Calculated properties

Task: estimate the HSEsol result for CsNaCdTe2 in Cmme.
Answer: formation enthalpy -1.0 eV atom⁻¹

Q: What does r2SCAN+rVV10 give for CaC2O4 in P42/mnm?
A: The formation enthalpy is -1.9 eV atom⁻¹.
When CaC2O4 (phase not stated) is measured, the formation enthalpy is -1360.6 kJ/mol (single crystal, 298 K).

Task: estimate the r2SCAN result for Pt3Sn4 in P6_3/mmc.
Answer: formation enthalpy -0.5 eV atom⁻¹

Q: What does r2SCAN give for CsTi2Po2O in P4/mmm?
A: The formation enthalpy is -1.5 eV atom⁻¹.

Q: What does HSE06 give for Ag2BaSiS4 in I-42m?
A: The formation enthalpy is -1.0 eV atom⁻¹.

Task: estimate the HSE06+D3 result for Rb2RuSF4 in P4/mmm.
Answer: formation enthalpy -2.0 eV atom⁻¹

Task: estimate the r2SCAN result for BaInO2Cl in P4mm.
Answer: formation enthalpy -2.2 eV atom⁻¹

Task: estimate the r2SCAN result for BaCa2RhO5 in Immm.
Answer: formation enthalpy -2.5 eV atom⁻¹

Q: What does r2SCAN give for Li2CaTiO4 in I-42m?
A: The formation enthalpy is -2.9 eV atom⁻¹.

Task: estimate the r2SCAN+rVV10 result for MnOF in Pmmn.
Answer: formation enthalpy -2.4 eV atom⁻¹

Q: What does PBE give for SmRh2 in P6/mmm?
A: The formation enthalpy is -0.4 eV atom⁻¹.
In the lab, SmRh2 (Fd-3m) shows a formation enthalpy of -196.5 kJ/mol (direct synthesis calorimetry at 1273 K).

Task: estimate the PBE result for CaLaAsTe in P2_1/m.
Answer: formation enthalpy -1.6 eV atom⁻¹

Task: estimate the PBE result for Ir5Cu4Zn in P4/n.
Answer: formation enthalpy 0.0 eV atom⁻¹

Q: What does PBE give for Rb2Mn3S4 in Ibam?
A: The formation enthalpy is -0.9 eV atom⁻¹.

Q: What does r2SCANh give for RbInSe2 in C2/c?
A: The formation enthalpy is -1.1 eV atom⁻¹.

Task: estimate the r2SCAN result for gamma-Sr3WO6.
Answer: formation enthalpy -3.0 eV atom⁻¹

Q: What does r2SCAN+rVV10 give for BaSi2As2 in P4_2mc?
A: The formation enthalpy is -0.7 eV atom⁻¹.

Q: What does HSE06 give for Hf(SeO3)2 in P21/c?
A: The formation enthalpy is -1.7 eV atom⁻¹.

Task: estimate the r2SCAN result for Ba4PbBiO8 in P2/m.
Answer: formation enthalpy -2.1 eV atom⁻¹

Q: What does HSEsol give for Cs2TiF6 in P-3m1?
A: The formation enthalpy is -3.4 eV atom⁻¹.

Task: estimate the r2SCAN result for HfBe3B2 in P6/mmm.
Answer: formation enthalpy -0.2 eV atom⁻¹

Task: estimate the r2SCAN result for SrIrSi in P213.
Answer: formation enthalpy -0.8 eV atom⁻¹

Q: What does r2SCAN+rVV10 give for Cu3Mn2O5F in Cm?
A: The formation enthalpy is -1.4 eV atom⁻¹.

Q: What does r2SCAN+U give for K2Cr3Cl2F6 in P2_1/c?
A: The formation enthalpy is -2.6 eV atom⁻¹.

Q: What does r2SCAN+rVV10 give for RbRu2O5F in Cm?
A: The formation enthalpy is -1.4 eV atom⁻¹.

Q: What does r2SCAN+U+rVV10 give for CuVF6 in P2_1/c?
A: The formation enthalpy is -2.5 eV atom⁻¹.

Q: What does r2SCAN give for Na4Cu6O5 in P-62c?
A: The formation enthalpy is -0.9 eV atom⁻¹.

Q: What does r2SCAN+U give for Cs3NiO2(O2)2 in P-1?
A: The formation enthalpy is -1.1 eV atom⁻¹.

Q: What does r2SCAN give for RuOsTe4 in P2_1/c?
A: The formation enthalpy is -0.3 eV atom⁻¹.

Q: What does r2SCAN give for Sc2Ni2Be15 in R-3m?
A: The formation enthalpy is -0.2 eV atom⁻¹.

Q: What does r2SCAN give for Ca2Fe(CN)2 in C2/m?
A: The formation enthalpy is -0.5 eV atom⁻¹.

Task: estimate the r2SCAN+U+rVV10 result for ZnCo2MnO4 in Pmn21.
Answer: formation enthalpy -1.5 eV atom⁻¹